Calculated properties

Formula & Symmetry & System & Theory & Remark & Result & measured \\
\hline
calcium tellurate & P2/c & - & r²SCAN+D3(BJ)-ATM & - & hole eff. mass (directional harmonic avg.) 3.023 m_0 & - \\
CrIr3 & Pm-3m & -0.75% biaxial strain in the (110) plane & DFT (r2SCAN) & - & net spin moment 0.3 μ_B/atom & - \\
TeSeO6 & R-3 & - & DFT (r2SCAN) & - & average volume per atom 10 Å^3/atom & - \\
Nb4InB2P & P-6m2 & - & DFT (PBEsol) & doubtful & ab-plane electron-phonon resistivity at 300 K 39.95 micro-ohm cm; phonon-limited electrical resistivity ρ_c at 300 K 33.89 micro-ohm cm; EPC constant λ 0.176; mean free path of electrons at 300 K 15.55 nm & - \\
CdPbS2 & P4/mmm & - & LAK & - & average volume per atom 25 Å^3/atom & - \\
SiPtO4 & I4_1md & - & SevenNet-l3i5 (machine-learned potential) & without LO-TO splitting & highest phonon wavenumber at q = 0 (without LO–TO splitting) 821 cm^-1 & - \\
TiRh3 & Pm-3m & +1.5% uniaxial strain along [111] & PET-MAD-S 1.6 (machine-learned potential) & - & average volume per atom 14 Å^3/atom & unstrained TiRh3 (Pm-3m): volume = 13.96 Å³/atom (diffraction) \\
V6Mo3MnCr2 & Cmmm & - & r²SCAN+rVV10 & - & average volume per atom 13 Å^3/atom & - \\